We ran r²SCAN on InGa2AlAs4 (P-4m2) (-3.6% uniaxial strain parallel to [100]) and found that its average volume per atom is 23.7 Å^3/atom. When MgPb4SSe4 (I4mm) (+2.4% biaxial strain in the (110) plane, other dimensions held) is calculated with GGA-PBE, the average distance from each atom to its closest neighbor is 2.846 angstrom, the minimum first-shell distance around Pb is 2.842 angstrom and the distance from Pb to its farthest first-shell neighbor is 3.687 angstrom. We ran LDA on an isolated sheet of Sb2Te3 (in-plane ε_xx = ε_yy = +1.5%) and found that its calculated min. direct gap is 0.815 eV. We ran GGA-PBEsol on ZrHfO4 (I41/a) and found that its calculated band gap E_g is 4.23 eV. When FeCo3Pt2 (P3m1) is calculated with LDA, the electronic DOS in a window of about ±0.4 eV centered on the Fermi energy is 1.118 states/eV per atom, the spin polarization near E_F is -31.55 % and the maximum local spin moment is 2.728 μB. Experiment gives ZnS (P63mc) a band gap of 3.91 eV (2H, 2 K, gap at Gamma). We ran PBE0@PBE on 2H-ZnS (from an initial WZ structure) and found that its calculated band gap E_g is 3.97 eV. When CuBiAsCl (P3m1) is calculated with LDA, the orientationally averaged effective hole mass (harmonic average) is 0.779 m_e. We ran GGA-PBE on M'-YTaO4 (P2/c) (under uniaxial strain of +1% in the [010] direction, other dimensions fixed) and found that its average distance from each atom to its closest neighbor is 1.992 angstrom, its minimum first-shell distance around O is 1.888 angstrom and its distance from O to its farthest first-shell neighbor is 2.005 angstrom. We ran GGA-PBE on W4MoN5 (Cm) (+1% uniaxial strain along [100]) and found that its distance from W to its farthest first-shell neighbor is 2.238 angstrom and its mean ε_trans is -0.337 %. In the lab, unstrained InSb (zinc blende, F-43m) shows a highest zone-centre phonon of 180 cm⁻¹ (Raman spectroscopy). We ran MACE-MPA-0 (machine-learned potential) on wurtzite InSb (P63mc) (-1% biaxial strain in the (11-20) plane) (remark: without LO-TO splitting) and found that its highest-frequency Γ mode without LO–TO splitting is 176 1/cm. When YRe2SiC (Cmcm) is calculated with GGA-PBE, the calculated band gap E_g is 0.00 eV. We ran GGA-PBEsol on GaBP2 (R3m) and found that its bulk modulus K is 111 GPa. We ran r²SCAN on Ga3PAs2 (Cmc21) (using the Al3PAs2 cell parameters) and found that its average distance from each atom to its closest neighbor is 2.399 angstrom and its Ga-site bond length averaged over the 4 nearest neighbours is 2.430 angstrom. When Tl2SnCl6 (Fm-3m) (-2.4% (001) biaxial strain) is calculated with PBEsol0, the calculated band gap E_g is 4.22 eV. When W3NbS8 (P-6m2) is calculated with GFN1-xTB (tight binding), the bulk modulus K is 60 GPa. When VPt3Se8 (P-3m1) (-2% uniaxial strain parallel to [1-100]) is calculated with PBE+D3(BJ), the unit cell dimension a is 7.321 angstrom, the c-axis lattice parameter is 5.069 angstrom, the D_calc is 8.832 g/cm^3, the average distance from each atom to its closest neighbor is 2.509 angstrom, the minimum first-shell distance around Pt is 2.494 angstrom and the distance from Pt to its farthest first-shell neighbor is 2.533 angstrom. When TaNb (Pm-3m) is calculated with GGA-PBE, the bulk modulus K is 183 GPa. When MnP-type NiSi (Pnma) is calculated with optB88-vdW, the electronic DOS in a window of about ±0.2 eV centered on the Fermi energy is 0.264 states/eV per atom. We ran HSE06@PBE on KTlAl2F8 (Cmmm) and found that its calculated min. direct gap is 7.228 eV. We ran GGA-PBEsol on MgZn2O3 (P-3m1) (+3% biaxial strain in the (0001) plane) (remark: without LO-TO splitting) and found that its highest-frequency Γ mode without LO–TO splitting is 530 1/cm. We ran PET-MAD-S 1.6 (machine-learned potential) on Ba2SrTi3O9 (P4mm) (+1.6% biaxial strain in (001), no Poisson relaxation) and found that its strain energy is 7.629 meV per atom and its avg. in-plane stress (+ = tension) is 5.821 GPa. We ran revTPSS on TaNbBi2 (Imm2) (remark: doubtful: it includes the strain energy of another functional's geometry) and found that its enthalpy of formation is 0.37 eV atom⁻¹. When an isolated sheet of NiSBr is calculated with HSE (remark: doubtful: this k-mesh is coarse for a metal), the WF is 5.42 eV. Experimentally, PbTiO3 (Pm-3m) has a C11 of 234 GPa (cubic paraelectric, 783 K) and a C44 of 62 GPa (cubic paraelectric, 783 K). Experimentally, PbTiO3 (P4mm) has a Young's modulus of 81 GPa (298 K). We ran vdW-DF2 on cubic perovskite PbTiO3 and found that its isotropic shear modulus μ (Hill approximation) is 84.12 GPa, its VRH-averaged elastic modulus E is 214.2 GPa, its C11 is 249.7 GPa, its C12 is 111.1 GPa and its C44 is 95.71 GPa.